First-principles data

| formula | space group | case | functional | remark | result | measured |
|---|---|---|---|---|---|---|
| ordered Ga₀.₅Al₀.₅As | P3m1 | - | PBE+D3 | - | computed band gap 0.65 eV | - |
| InAl3O6 | R3 | - | GGA-PBEsol | - | hole mass (harmonic mean over directions) 2.058 m_e; shear modulus (Hill average) 116.6 GPa; Young's modulus (Hill average) 296.1 GPa; elastic constant C11 407.7 GPa; elastic constant C12 160.4 GPa | - |
| TaNbCN | P3m1 | -1.2% uniaxial strain along [0001] | r²SCAN | - | volume 11.1 Å³ per atom | - |
| ordered Cu₃Sn₀.₅Si₀.₅ | Pmm2 | - | GGA-PBEsol | - | volume 12.7 Å³ per atom | - |
| Y₂MnCoO₆ | P6̄m2 | -2% biaxial strain in the (11-20) plane | r²SCAN | not the ground state; doubtful: the cells may differ in a second way, such as a distortion that only some of them made, so their differences needn't come from the stated change | density of states within about 0.2 eV of the Fermi level 0.108 states/eV per atom; spin polarisation near the Fermi level 35.45 %; largest spin moment on one atom 3.165 μB | - |
| FeCoPt | I4mm | - | GGA-PBEsol | - | formation energy -0.05 eV per atom | - |
| AgBiF₄ | Cmmm | - | GGA-PBEsol | doubtful | hole mass (harmonic mean over directions) 3.567 m_e | - |
| TaS₂ | - | freestanding sheet, -1.2% biaxial strain in its plane | GGA-PBEsol | - | mean distance to the nearest neighbour 2.451 Å; height between the outermost atoms 3.143 Å; shortest distance from S to its first shell of neighbours 2.451 Å; longest distance from S to its first shell of neighbours 2.451 Å | - |
| Sr₂ZrPbO₆ | P4/mmm | - | GGA-PBE | doubtful | hole mass (harmonic mean over directions) 0.845 m_e | - |
| InGaAlP₃ | P3m1 | +1.5% biaxial strain in the (11-20) plane | HSE06@PBE | - | computed band gap 1.86 eV | - |
| CdZn₅O₆ | P3m1 | - | GGA-PBE | - | density 5.688 g/cm³; mean distance to the nearest neighbour 2.010 Å; lattice constant a 3.324 Å; lattice constant c 16.34 Å; mean distance from the Cd site to its 4 nearest neighbours 2.185 Å | - |
| CoPtAgAl | P4mm | - | WC | doubtful: it includes the strain energy of another functional's geometry | formation energy -0.16 eV per atom | - |
| ordered GaP₀.₄As₀.₄Sb₀.₂ | R3m | -2.4% biaxial strain in the (10-10) plane, other dimensions held | GFN1-xTB (tight binding) | - | energy relative to the unstrained cell 13.37 meV/atom; mean in-plane stress, positive in tension -3.925 GPa | - |
| 2H-WSe₂ | P6₃/mmc | -1.2% biaxial strain in the (0001) plane | GFN1-xTB (tight binding) | - | volume 18.5 Å³ per atom | unstrained WSe2 (P63/mmc): volume 20.15 Å³/atom (diffraction) |
| alpha-cristobalite GeO₂ | - | +2% biaxial strain in the (001) plane | GGA-PBE | - | lattice constant a 5.180 Å; lattice constant c 7.237 Å; density 3.579 g/cm³; mean distance to the nearest neighbour 1.779 Å; shortest distance from Ge to its first shell of neighbours 1.779 Å; longest distance from Ge to its first shell of neighbours 1.785 Å | unstrained GeO2 (phase not stated): density 4.228 g/cm³ (given as specific gravity); unstrained GeO2 (α-cristobalite type, P41212): a = 4.99, c = 7.06 Å |
| baddeleyite-type NbNO | - | +3% uniaxial strain along [001], other dimensions held | PET-MAD-S 1.6 (machine-learned potential) | - | energy relative to the unstrained cell 13.45 meV/atom; uniaxial stress, positive in tension 12.81 GPa | - |
| VNbO₄ | Cmmm | -1.2% uniaxial strain along [100] | GGA-PBEsol | - | longest distance from Nb to its first shell of neighbours 2.007 Å; mean transverse strain 0.252 % | - |
| CrCl₂ | Pnn2 | - | revTPSS | - | largest spin moment on one atom 3.549 μB | CrCl2 (Pnnm): ordered moment 3.68 μB (for Cr, 4.2 K) |
| ordered Ba₀.₅Ca₀.₅Mg₂P₂ | P2/m | - | PET-OMat-S (machine-learned potential) | - | lowest optical phonon at the zone centre (negative if imaginary) 92.78 cm⁻¹ | - |
| LiLaSn₂O₆ | I4̄2m | - | SevenNet-l3i5 (machine-learned potential) | - | volume 13.1 Å³ per atom | - |
| ordered AgTa₀.₅Nb₀.₅O₃ | R3 | +3% biaxial strain in the (0001) plane | GGA-PBE | doubtful | hole mass (harmonic mean over directions) 2.267 m_e | - |
| GeSi5N8 | Pm | -2% biaxial strain in the (010) plane | rev-vdW-DF2 | - | computed band gap 3.80 eV | - |
| BaPbZr₂O₆ | Amm2 | +2.4% biaxial strain in the (001) plane | PET-OMat-S (machine-learned potential) | - | volume 15.6 Å³ per atom | - |
| ordered TiSi₀.₅Ge₀.₅ | C2/m | -2.4% biaxial strain in the (001) plane | GGA-PBEsol | - | lattice constant a 8.184 Å; lattice constant b 3.540 Å; lattice constant c 4.459 Å; density 5.563 g/cm³; mean distance to the nearest neighbour 2.569 Å; shortest distance from Si to its first shell of neighbours 2.559 Å | - |
| HfZr3C4 | Pm-3m | +1% uniaxial strain along [111] | LAK | - | density of states within about 0.2 eV of the Fermi level 0.096 states/eV per atom | - |
| ordered Hg₀.₄Zn₀.₆S₀.₈Se₀.₂ | R3m | - | Stillinger-Weber (force field) | - | bulk modulus 80 GPa | - |
| Ta₂HfW₂C₅ | C2/m | - | r²SCAN | - | mean distance from the Hf site to its 6 nearest neighbours 2.255 Å | - |
| double perovskite Cs₂AgInBr₆ | Fm3̄m | - | GGA-PBE | - | lattice constant a 11.21 Å; density 4.562 g/cm³; mean distance to the nearest neighbour 2.995 Å | a = 11 Å (cubic double perovskite, powder, XRD) |
| RuNiAl₂ | P4/mmm | +0.8% biaxial strain in the (001) plane | PBEsol+SOC | - | density of states within about 0.2 eV of the Fermi level 0.352 states/eV per atom; mean Fermi velocity 5.209 10⁵ m/s | - |
| Mg₃AsBi | Cmme | at 2 GPa | PET-OMat-S (machine-learned potential) | - | volume 26.2 Å³ per atom | - |
| ordered Rb₀.₅Li₀.₅TaO₃ | Pmm2 | +2% uniaxial strain along [100] | optB88-vdW | doubtful | hole mass (harmonic mean over directions) 1.927 m_e | - |
| HfVSe₄ | P2/m | -0.75% biaxial strain in the (100) plane | PBE+D3(BJ) | - | largest spin moment on one atom 1.211 μB; energy relative to the unstrained cell 1.065 meV/atom; mean in-plane stress, positive in tension -0.978 GPa | - |